Calculated properties

With DFT (PBEsol), we obtain for MnAuIn (I4mm) a density of states within about 0.2 eV of the Fermi energy of 0.594 states/eV per atom, an average v_F of 4.676 10⁵ m/s, a spin polarization P close to the Fermi level of -43.17 %, a Hill shear modulus of 29.23 GPa, a VRH-averaged elastic modulus E of 79.31 GPa and a second-order elastic constant C11 of 114.7 GPa.
Calculations on CrPd2Ag (P4/mmm) (pressurized to 16 GPa) with PBEsol+SOC yield a density of states within about 0.2 eV of the Fermi energy of 0.732 states/eV per atom, a highest spin moment of any atom of 3.107 μB and a largest orbital moment magnitude on any atom of 0.015 μB.
Calculations on 2H-TaS2 (P63/mmc) with r2SCAN+rVV10 yield a density of states within about 0.2 eV of the Fermi energy of 0.759 states/eV per atom.
Calculations on NbSi2 (Cmcm) with DFT (r2SCAN) yield a density of states within about 0.2 eV of the Fermi energy of 0.379 states/eV per atom, a Hill shear modulus of 90.94 GPa, a VRH-averaged elastic modulus E of 229.6 GPa, a VRH Poisson's ratio of 0.263, a longitudinal sound speed in the polycrystalline material of 7.169 km/s and a S-wave velocity of the polycrystalline material of 4.068 km/s. Measurements on NbSi2 (P6222) find a shear modulus of 153.2 GPa (single crystal, resonant ultrasound spectroscopy), a Young's modulus of 362 GPa and a Poisson's ratio of 0.183 (single crystal, resonant ultrasound spectroscopy).
With DFT (PBEsol), we obtain for GdAu2Ge2 (I4/mmm) a density of states within about 0.2 eV of the Fermi energy of 0.468 states/eV per atom, a spin polarization P close to the Fermi level of -45.12 % and a highest spin moment of any atom of 6.725 μB.
With DFT (PBEsol), we obtain for antiperovskite Yb3AlC (Pm-3m) (same cell size and shape as Yb3InC) (remark: doubtful: two programs disagree under PBEsol) a density of states within about 0.2 eV of the Fermi energy of 1.583 states/eV per atom.
Calculations on TiTe3 (P21/m) with optB88-vdW yield a density of states within about 0.2 eV of the Fermi energy of 0.383 states/eV per atom.
Calculations on CaSb2RuO6 (R3) with DFT (r2SCAN) yield a density of states within about 0.2 eV of the Fermi energy of 0.209 states/eV per atom, a spin polarization P close to the Fermi level of -99.97 % and a highest spin moment of any atom of 1.426 μB.